DFT results

crystal	symmetry	system	functional	remark	result	experiment
SnGe<sub>2</sub>N<sub>4</sub>	P2<sub>1</sub>/m, no. 11	-	DFT-HSE06	doubtful: it includes the strain energy of another functional's geometry	energy of mixing from Sn3N4 and Ge3N4 in the P63/m structure 37.27 meV/atom	-
epsilon-Au<sub>3</sub>In(100)	-	9.4 Å film	DFT-PBEsol	-	work function 4.8 eV	-
Zn<sub>2</sub>STe(11-20)	R3m, no. 160	6.1 Å film	DFT (LDA)	-	ionization potential 5.7 eV	-
Ge2SSe	P21/m	sheet, 4 layers	rev-vdW-DF2	-	ionization potential 4.9 eV	Ge2SSe (alloy, Pnma): ionisation energy 5.6 eV (XPS)
tantalum pentoxide	C2/m, no. 12	Sn-on-Ta substitution, 12.5% Sn	DFT-PBE	-	calculated widest gap near the Fermi level 2.546 eV; calculated gap between filled and empty levels 1.080 eV	undoped Ta2O5 (phase not stated): band gap 4.2 eV (300 K)
orthorhombic lanthanum dititanate	Cmc2<sub>1</sub>, no. 36	-	HSEsol	-	calculated widest gap near the Fermi level 4.355 eV; calculated gap between filled and empty levels 4.355 eV	La2Ti2O7 (P21): optical gap 4.05 eV (from a Tauc plot, at an unstated temperature, by diffuse reflectance, on a powder)
cadmium selenide	Fm-3m, no. 225	-	DFT-PBEsol	-	mean Fermi velocity 4.235 10⁵ m/s	-
WMoN<sub>2</sub>(10-10)	P-3m1, no. 164	4.9 Å film	DFT-PBEsol	-	surface energy 2.0 J/m²	-
CuPt-ordered Ga<sub>2</sub>AsSb	-	neutral Li at an interstitial site, 52-atom cell, from the pure elements	PW91	doubtful: it includes the strain energy of another functional's geometry	formation energy -0.1 eV	-
Mo3CrN4	P-6m2	-	DFT-r2SCAN	-	density of states within about 0.4 eV of the Fermi level 0.534 states/eV per atom	-
Se<sub>3</sub>S<sub>5</sub>	Cm, no. 8	-	rev-vdW-DF2	-	volume 22 Å³ per atom	-
Zn6S5Se	P3m1	Al substituting for Zn (site 2 of 6), 1 in 18	DFT-PBE	-	calculated widest gap near the Fermi level 1.253 eV; calculated gap between filled and empty levels 0.000 eV	-
ZrTiSi<sub>4</sub>(110)	F222, no. 22	8.6 Å film	PET-OMAD-S (machine-learned potential)	-	surface energy 2.1 J/m²	-
YScInN<sub>3</sub>	P3m1, no. 156	neutral Y-on-In antisite, 24-atom cell, from the pure elements	DFT-PBE	doubtful: it includes the strain energy of another functional's geometry	formation energy -3.7 eV	-
MoReS3Se	Pmn21	sheet, 2 layers	PBE+D3(BJ)	-	mean distance to the nearest neighbour 2.408 Å; height between the outermost atoms 9.602 Å; mean spacing of the layers 6.163 Å	-
CdZn3S3Se	R3m	Sb substituting for Cd, 1 in 4	DFT-PBEsol	-	lattice constant a 7.906 Å; lattice constant c 9.568 Å; mean distance from the doped site to its 4 nearest neighbours 2.730 Å; change in volume per atom 1.276 %	-
MgZnO<sub>2</sub>(11-20)	P-6m2, no. 187	3.5 Å film	DFT (LDA)	-	electron affinity 3.1 eV	-
hexagonal diamond Si	P63/mmc	(11-20) surface, 9.5 Å film, hydrogen-capped	PW91	-	electron affinity 3.5 eV	-
rutile germanium dioxide(001)	P4<sub>2</sub>/mnm, no. 136	5.8 Å film	DFT-PBEsol	doubtful: it includes the strain energy of another functional's geometry	surface energy 1.8 J/m²	-
SnHf<sub>2</sub>SiO<sub>8</sub>	Imm2, no. 44	-	DFT-PBE	-	formation energy -2.6 eV per atom	-
TiCrO<sub>4</sub>	Cmmm, no. 65	-	DFT-PBE	-	density of states within about 0.2 eV of the Fermi level 0.278 states/eV per atom; spin polarisation near the Fermi level 100 %; largest spin moment on one atom 2.062 μB	-
ZnSiO3	Imm2	N substituting for O (site 3 of 4), 1 in 30	DFT-PBEsol	-	net spin moment of the cell 1 μB; largest spin moment on one atom 0.468 μB	-
TaNb3P2N2	Pm	-	DFT-PBEsol	-	density of states within about 0.4 eV of the Fermi level 0.407 states/eV per atom	-
WMoS<sub>2</sub>Se<sub>2</sub>	-	As-on-Se substitution (next to 1 Mo and 2 W) in a sheet, 1 in 12	DFT-r2SCAN	-	lattice constant a 3.257 Å; lattice constant b 5.642 Å; height between the outermost atoms 3.254 Å; mean distance from the doped site to its 3 nearest neighbours 2.551 Å; change in area per atom 0.480 %	-
distrontium cuprate(100)	Immm, no. 71	5.3 Å film	DFT-PBE	-	work function 3.4 eV	-
zirconium titanate	Pmn2<sub>1</sub>, no. 31	-	SevenNet-l3i5 (machine-learned potential)	-	volume 19 Å³ per atom	-
Ta3Nb4VC5N3	Cm	-	RPBE	doubtful: it includes the strain energy of another functional's geometry	energy of mixing from Ta3Nb4VN8 and Ta3Nb4VC8 in the Cm structure -18.07 meV/atom	-
Al3PAs2	P3m1	(11-20) surface, 7.9 Å film	PBE+D3	-	electron affinity 4.3 eV	-
Mg2ZnO3	P-3m1	neutral O vacancy (next to 6 Mg), under +1.2% of biaxial strain in the (0001) plane ({111} on the underlying cubic axes), 24-atom cell, from the pure elements	DFT (LDA)	-	formation energy 7.3 eV	-
TlTaS<sub>3</sub>(010)	Pnma, no. 62	7.1 Å film	DFT-PBEsol	-	calculated band gap 2.0 eV	bulk TlTaS3 (chain structure of edge-sharing double octahedra, Pnma): band gap 0.78 eV (powder, optical measurement)
Cu2CoSnS4	I-42m	neutral Sn interstitial, 32-atom cell	DFT-PBEsol	-	largest shift of a host atom 1.422 Å	-
B1 potassium hydride(110)	-	7.9 Å film	DFT-PBEsol	-	ionization potential 3.4 eV	-